DFT results

| Crystal | Symmetry | Method | Remark | Formation energy per atom [eV per atom] | expt. |
|---|---|---|---|---|---|
| LiPt | P2₁3 | DFT-r2SCAN | - | -0.41 | - |
| Co5Ge2Si3 | P4/mmm | SevenNet-l3i5 (machine-learned potential) | - | -0.33 | - |
| SnGe₄Pb | C2 | optB88-vdW | - | 0.20 | - |
| InAlO3 | C2/m | DFT-PBEsol | - | -2.36 | - |
| W₇CrN₈ | P3m1 | SevenNet-l3i5 (machine-learned potential) | - | -0.30 | - |
| alpha-quartz GeO₂ | - | DFT-PBE | - | -1.60 | formation enthalpy -550 kJ/mol (298 K, thermochemical tables) |
| VSnS₂Se₂ | P3m1 | DFT (LDA) | doubtful: it includes the strain energy of another functional's geometry | -0.54 | - |
| PbTiO₂S | P4/mmm | optB88-vdW | doubtful: it includes the strain energy of another functional's geometry | -2.02 | - |